DFT results

PBE run on LiBiO2 [I41/amd] finished: volume = 14 Å³/atom; vs experimental value: LiBiO2 (Ibam): volume 14.51 Å³/atom (diffraction)
LDA run on full-Heusler AlFe2Ta finished: volume = 12 Å³/atom
PBE run on rhombohedral SnPbGe2 (tin lead germanide) [R3m] finished: density of states within about 0.2 eV of the Fermi level = 0.106 states/eV per atom
PBE run on tetragonal Pb3SnS4 (lead tin sulfide) [P4/mmm] (remark: doubtful) finished: shear modulus (Hill average) = 27.80 GPa, Young's modulus (Hill average) = 70.55 GPa, elastic constant C11 = 87.13 GPa, elastic constant C12 = 53.68 GPa, elastic constant C13 = 13.91 GPa, elastic constant C33 = 120.5 GPa
MACE-MPA-0 (machine-learned potential) run on HfTiS4 [Cmmm] finished: volume = 21 Å³/atom
LDA run on orthorhombic Fe2PtNi intermetallic [Pmmm] finished: volume = 12 Å³/atom
PBEsol run on hexagonal ZnAl2PbO6 (zinc aluminum lead oxide) [P-6m2], fixed ZnSc2PbO6 cell finished: density of states within about 0.2 eV of the Fermi level = 0.216 states/eV per atom
MACE-MPA-0 (machine-learned potential) run on tetragonal CsCeO2 (cesium cerium oxide) [P4/mmm] (remark: doubtful: it relaxed to a cell whose proportions differ from the given one's by over 8%) finished: bulk modulus = 44 GPa
SevenNet-0 (machine-learned potential) run on tetragonal LaRhGe3 (lanthanum rhodium germanide) [I4mm] finished: formation energy = -0.8 eV/atom
PBEsol run on tetragonal ordered Sn0.5Si0.5C [P-4m2], -0.5% isotropic strain within the (100) plane (remark: without LO-TO splitting) finished: highest zone-center phonon frequency = 712 cm-1
GFN1-xTB (tight binding) run on Ga5AlN6 [P3m1], -2.4% biaxial strain in the (0001) plane finished: energy relative to the unstrained cell = 10.38 meV/atom, mean in-plane stress, positive in tension = -5.591 GPa
PET-OMat-S (machine-learned potential) run on rhombohedral LaSc2RuO6 (lanthanum scandium ruthenium oxide) [R3], +6.75% [0001]/[1-100] shear strain finished: energy relative to the unstrained cell = 8.742 meV/atom, shear stress = 3.225 GPa
GLLB-SC run on InGaSe2, sheet finished: hole mass (harmonic mean over directions) = 3.134 m_e
PBE run on rocksalt ScAs finished: bulk modulus = 86 GPa
rev-vdW-DF2 run on hexagonal BN [P-6m2] finished: lowest optical phonon at the zone centre (negative if imaginary) = 48.74 cm⁻¹
PBE+U run on tetragonal FeTaF6 (iron tantalum fluoride) [P4_2/mcm] finished: formation energy = -3.0 eV/atom